First-principles data

Magnesium-site tellurium in double perovskite MgLa<sub>2</sub>GeO<sub>6</sub> (1 in every 4 substituted) was studied in PBEsol, where its calculated widest gap near the Fermi level equals 1.738 eV and its calculated gap between filled and empty levels equals 1.738 eV.

Within HSE06, Zr<sub>2</sub>TiGeO<sub>8</sub> [Cmmm, orthorhombic] is found to have a calculated widest gap near the Fermi level of 3.343 eV and a calculated gap between filled and empty levels of 3.343 eV.

Within HSE06, scandium-site lead in K<sub>3</sub>ScCl<sub>6</sub> [R-3, rhombohedral] (1 in every 4 substituted) is found to have a calculated widest gap near the Fermi level of 3.319 eV, a calculated gap between filled and empty levels of 0.846 eV, a net spin moment of the cell of 1 μB and a largest spin moment on one atom of 0.235 μB.

W substituting for V in NaCaVO4 [Cmcm] (1 in 4) was studied in DD-RSH-CAM, where its calculated widest gap near the Fermi level equals 3.529 eV, its calculated gap between filled and empty levels equals 0.000 eV, its net spin moment of the cell equals 1 μB and its largest spin moment on one atom equals 0.593 μB.

ordered Rb<sub>0.8</sub>K<sub>0.2</sub>F [Immm, orthorhombic] was studied in DD-RSH-CAM, where its calculated widest gap near the Fermi level equals 11.99 eV and its calculated gap between filled and empty levels equals 11.99 eV.

Within HISS, Zn substituting for Ca in CaGeO3 perovskite [Pnma] (1 in 8) is found to have a calculated widest gap near the Fermi level of 5.147 eV and a calculated gap between filled and empty levels of 5.147 eV.

Within HSE06+D3(BJ), tellurium-site bromine in ordered GaTe<sub>0.25</sub>Se<sub>0.75</sub> [Pmn2<sub>1</sub>, orthorhombic] (1 in every 4 substituted) (remark: doubtful) is found to have a calculated widest gap near the Fermi level of 1.059 eV.

Within r2SCAN, Pt substituting for Ge in post-perovskite MgGeO3 [Cmcm] (1 in 6) is found to have a calculated widest gap near the Fermi level of 2.905 eV and a calculated gap between filled and empty levels of 2.905 eV. In experiments on undoped MgGeO3 (Pbca), the optical gap is 5.68 eV (polycrystal, 295 K, diffuse reflectance).

A neutral phosphorus vacancy (site 1 of 2) in BaMnP<sub>2</sub>O<sub>7</sub> [P-1, triclinic] (supercell size: 44 atoms) was studied in DD-PBE0, where its calculated widest gap near the Fermi level equals 3.836 eV, its calculated gap between filled and empty levels equals 3.836 eV, its net spin moment of the cell equals 15 μB and its largest spin moment on one atom equals 3.518 μB.

Gallium-site thallium (site 2 of 3) in Ag<sub>3</sub>Ga<sub>2</sub>AlSe<sub>6</sub> [I-4, tetragonal] (1 in every 4 substituted) was studied in vdW-DF-cx, where its calculated widest gap near the Fermi level equals 0.444 eV and its calculated gap between filled and empty levels equals 0.444 eV.

In substituting for Pb in CsKCdPb [Ama2] (1 in 8) was studied in HISS (remark: doubtful), where its calculated widest gap near the Fermi level equals 0.449 eV and its calculated gap between filled and empty levels equals 0.449 eV.

Mg substituting for Bi in demicheleite-(Cl) (BiSCl) [Pnma] (25% Mg) was studied in PBEsol+D3 (remark: doubtful: it relaxed to a cell whose proportions differ from the given one's by over 8%), where its calculated widest gap near the Fermi level equals 1.258 eV and its calculated gap between filled and empty levels equals 0.000 eV. Measurements on undoped BiSCl (SbSI type, Pnma) find a band gap of 1.89 eV.

A neutral magnesium antisite on the tin site in MgGa<sub>2</sub>SnN<sub>4</sub> [Pm, monoclinic] (supercell size: 32 atoms) was studied in HSE06, where its calculated widest gap near the Fermi level equals 1.273 eV, its calculated gap between filled and empty levels equals 0.000 eV, its net spin moment of the cell equals 2 μB and its largest spin moment on one atom equals 0.634 μB.

Within PBEsol, a neutral oxygen vacancy (3-fold site) in CdSnWO<sub>6</sub> [P4<sub>2</sub>nm, tetragonal] (supercell size: 36 atoms) is found to have a calculated widest gap near the Fermi level of 1.095 eV and a calculated gap between filled and empty levels of 1.095 eV.

A neutral sulfur antisite on the selenium site (next to 3 Pt) in SnPt<sub>3</sub>S<sub>4</sub>Se<sub>4</sub> [P-3m1, trigonal] (supercell size: 36 atoms) was studied in DD-RSH-CAM, where its calculated widest gap near the Fermi level equals 0.855 eV and its calculated gap between filled and empty levels equals 0.855 eV.

Silver-site yttrium in tetragonal AgGaS<sub>2</sub> (1 in every 16 substituted) was studied in r²SCAN+D3(BJ) (remark: doubtful: the moment doesn't fit the electron count, so bands are partly filled on this k-mesh), where its calculated widest gap near the Fermi level equals 1.521 eV and its calculated gap between filled and empty levels equals 0.000 eV. Experimentally, undoped AgGaS2 (chalcopyrite, I-42d) has a band gap of 2.64 eV.

Within HSE06, a free-standing 2D crystal of TaGaOCl4 is found to have a calculated widest gap near the Fermi level of 2.947 eV and a calculated gap between filled and empty levels of 2.947 eV.

A neutral aluminum vacancy (site 4 of 5) in InAl<sub>5</sub>As<sub>5</sub>Sb [Cm, monoclinic] (supercell size: 36 atoms) was studied in TASK, where its calculated widest gap near the Fermi level equals 1.661 eV and its calculated gap between filled and empty levels equals 0.000 eV.

Within B3PW91, Zr2SnS6 [P-3m1] is found to have a calculated widest gap near the Fermi level of 2.095 eV and a calculated gap between filled and empty levels of 2.095 eV.

ordered Mg<sub>0.5</sub>Hg<sub>0.5</sub>S [R-3m, rhombohedral] was studied in DD-PBE0, where its calculated widest gap near the Fermi level equals 2.608 eV and its calculated gap between filled and empty levels equals 2.608 eV.

Within PBEsol, a neutral fluorine vacancy (site 2 of 3) in MgAuF<sub>5</sub> [P-1, triclinic] (supercell size: 28 atoms) is found to have a calculated widest gap near the Fermi level of 2.026 eV and a calculated gap between filled and empty levels of 0.816 eV.

ordered Mg<sub>0.5</sub>Zn<sub>0.5</sub>S [P-4m2, tetragonal] was studied in HSE06, where its calculated widest gap near the Fermi level equals 3.767 eV and its calculated gap between filled and empty levels equals 3.767 eV.

Germanium-site phosphorus in chalcopyrite MgGeAs<sub>2</sub> (1 in every 8 substituted) was studied in HSE06, where its calculated widest gap near the Fermi level equals 1.117 eV and its calculated gap between filled and empty levels equals 0.000 eV.

Within HSE06, magnesium-site tellurium (4-fold site) in majindeite (Mg<sub>2</sub>Mo<sub>3</sub>O<sub>8</sub>) (1 in every 4 substituted) (remark: doubtful: this method may have relaxed the cell to another structure than the given one) is found to have a calculated widest gap near the Fermi level of 0.779 eV and a calculated gap between filled and empty levels of 0.000 eV.

Within HSE06, copper-site tin in wurtzite-stannite Cu<sub>2</sub>CdSiS<sub>4</sub> (1 in every 8 substituted) (remark: doubtful: the cells may be in different spin or electronic states, so their differences needn't come from the stated change) is found to have a calculated widest gap near the Fermi level of 1.681 eV and a calculated gap between filled and empty levels of 0.000 eV. In experiments on undoped Cu2CdSiS4 (orthorhombic, Pmn21), the band gap is 2.45 eV.

Gallium-site zinc in GaAlB<sub>2</sub>As<sub>4</sub> [Amm2, orthorhombic] (1 in every 4 substituted) was studied in PBEsol, where its calculated widest gap near the Fermi level equals 0.250 eV and its calculated gap between filled and empty levels equals 0.000 eV.

Within HSE06+D3(BJ), antimony-site iron (3-fold site) in Sb<sub>2</sub>AsS<sub>2</sub> [C2/m, monoclinic] (1 in every 12 substituted) (remark: doubtful: the moment doesn't fit the electron count, so bands are partly filled on this k-mesh) is found to have a calculated widest gap near the Fermi level of 0.619 eV, a calculated gap between filled and empty levels of 0.000 eV, a net spin moment of the cell of 3.5 μB and a largest spin moment on one atom of 3.361 μB.

Within LAK, ordered AlAs<sub>0.875</sub>Sb<sub>0.125</sub> [Cm, monoclinic] is found to have a calculated widest gap near the Fermi level of 1.681 eV and a calculated gap between filled and empty levels of 1.681 eV.

A neutral interstitial oxygen atom in NaBaGaF<sub>6</sub> [P312, trigonal] (supercell size: 27 atoms) was studied in PBEsol, where its calculated widest gap near the Fermi level equals 3.545 eV and its calculated gap between filled and empty levels equals 3.545 eV.

ordered In<sub>0.5</sub>Ga<sub>0.5</sub>As [I-42m, tetragonal] was studied in HSE06, where its calculated widest gap near the Fermi level equals 0.713 eV and its calculated gap between filled and empty levels equals 0.713 eV. As measured, In0.5Ga0.5As (alloy, F-43m) has a band gap of 0.72 eV (polycrystal, 300 K, direct, n = 5e16 to 2.5e18 cm-3, photoconductivity).

Within r²SCAN+rVV10, a neutral scandium vacancy (site 2 of 2) in Sc<sub>2</sub>PbZrO<sub>6</sub> [R3, rhombohedral] (supercell size: 70 atoms) is found to have a calculated widest gap near the Fermi level of 2.051 eV and a calculated gap between filled and empty levels of 0.561 eV.

ZnTa<sub>2</sub>SO<sub>5</sub> [P1, triclinic] (mid pair) was studied in DD-r²SCANH, where its calculated widest gap near the Fermi level equals 4.150 eV and its calculated gap between filled and empty levels equals 4.150 eV.